Crystal & Symmetry & Case & observed & Functional & Remark & Volume [Å³ per atom] \\
\hline
Hg$_{2}$MgTe$_{3}$ & No. 164 & - & - & DFT (PBEsol) & - & 27 \\
Sr8AuN4 & R-3m & - & - & DFT (PBEsol) & - & 28 \\
AgNi3Au3In3 & P3m1 & - & - & SevenNet-l3i5 (machine-learned potential) & - & 18 \\
HgCd$_{3}$Se$_{4}$ & No. 25 & - & - & Stillinger-Weber (force field) & - & 28 \\
Al$_{2}$Cr$_{3}$MoC$_{2}$ & No. 156 & +1% biaxial strain in the (10-10) plane & - & DFT (r2SCAN) & - & 12 \\
SiSe$_{2}$ & No. 72 & at 4 GPa & SiSe2 (Ibam) at ambient pressure: volume 28.25 Å³/atom (diffraction) & r²SCAN+D3(BJ) & - & 23 \\
C$_{10}$H$_{6}$Br$_{6}$N$_{2}$O$_{2}$ & No. 2 & - & - & rVV10 & - & 15 \\
Mn$_{5}$B$_{2}$ & No. 15 & - & - & DFT (r2SCAN) & doubtful & 11 \\
Ca2Ag2CuNi7 & Pm & - & - & r²SCAN+rVV10 & - & 14 \\
CoHf$_{6}$Se$_{2}$ & No. 189 & +1.6% uniaxial strain along [1-100] & - & DFT (r2SCAN) & - & 19 \\
Ba3Mo2O9 & R-3m & - & - & hybrid DFT (HSE06) & - & 14 \\
Ag$_{4}$CdAs$_{2}$ & No. 166 & - & - & DFT (PBEsol) & - & 18 \\
Ni2AuIn & P4/mmm & - & - & DFT (PBEsol) & - & 14 \\
C$_{20}$H$_{12}$As$_{4}$S$_{4}$ & No. 15 & - & - & HSE06+D3(BJ) & - & 13 \\
ZnBa$_{2}$O$_{3}$ & No. 164 & - & ZnBa2O3 (C2/c): volume 17.36 Å³/atom (diffraction) & DFT (r2SCAN) & - & 17 \\
WP & No. 109 & - & WP (Pnma): volume 14.39 Å³/atom (diffraction) & SevenNet-0 (machine-learned potential) & - & 15 \\
Sc4SbTe4 & C2/m & +2% uniaxial strain along [001] & - & DFT (r2SCAN) & - & 28 \\
Na$_{2}$O & No. 136 & - & Na2O (Fm-3m): volume 14.25 Å³/atom (diffraction) & DFT (PBEsol) & - & 17 \\
PdSrO$_{3}$ & No. 194 & - & - & DFT (PBEsol) & - & 13 \\
Sc$_{2}$SbO$_{2}$ & No. 139 & - & - & BEEF-vdW & - & 17 \\
Hg$_{2}$Cd$_{3}$Se$_{4}$Te & No. 160 & - & - & DFT (r2SCAN) & - & 30 \\
Pd$_{8}$Ge & No. 139 & - & - & mBEEF & - & 15 \\
CdB2O4 & I4/m & -3.6% uniaxial strain along [001] & - & hybrid DFT (HSE06) & - & 10 \\
hP12-WB$_{2}$ & No. 194 & - & volume 8.91 Å³/atom (diffraction) & DFT (PBEsol) & - & 9 \\